Crystal & Symmetry & Functional & Formation energy per atom [eV per atom] & experimental value \\
\hline
cadmium germanium diphosphide chalcopyrite & - & PBE0 & -0.17 & formation enthalpy -97.2 kJ/mol \\
CrB-type scandium monosilicide & Cmcm & LAK & -0.78 & - \\
orthorhombic lithium tetrahydroborate & Pnma & HSEsol & -0.37 & formation enthalpy -191 kJ/mol (orthorhombic) \\
orthorhombic lutetium monosilicide & Cmcm & B3LYP & -0.68 & - \\
monoclinic Na2CdGe2Se6 & Cc & MS2 & -0.65 & - \\
paraelectric CDP & - & PBE+D3 & -1.88 & formation enthalpy -374 kcal/mol, or -2.027 eV/atom (298 K) \\
cubic mercury(II) fluoride & Fm-3m & BEEF-vdW & -1.44 & formation enthalpy -422.6 kJ/mol (cubic, 298 K) \\
tetragonal LuLF & I41/a & rev-vdW-DF2 & -3.83 & - \\
orthorhombic Mn3B4 & Immm & AM05 & -0.47 & formation enthalpy -236.4 kJ/mol (orthorhombic, 298 K) \\
Heusler Co2TiAl & - & LDA & -0.68 & formation enthalpy -220 kJ/mol (powder, 298 K, high-temperature direct synthesis calorimetry) \\
scheelite strontium tungsten oxide & - & r2SCAN+D3 & -2.91 & formation enthalpy -1656 kJ/mol (tetragonal) \\
monoclinic lithium metazirconate & C2/c & PBE & -2.73 & formation enthalpy -1762 kJ/mol (298 K, Kubaschewski's thermochemical tables) \\
B2 LaMg & Pm-3m & BEEF-vdW, with its ensemble's spread & -0.12 & formation enthalpy -4.3 kcal/mol (298 K) \\
Cr3B4 & Immm & B3LYP & -0.17 & formation enthalpy -281.2 kJ/mol (orthorhombic, 298 K) \\
zircon-type holmium orthophosphate & - & r2SCAN0 & -3.40 & formation enthalpy -1972 kJ/mol (powder, 298.15 K, oxide-melt solution calorimetry) \\
half-Heusler HfPdSn & - & HSE06 & -0.85 & - \\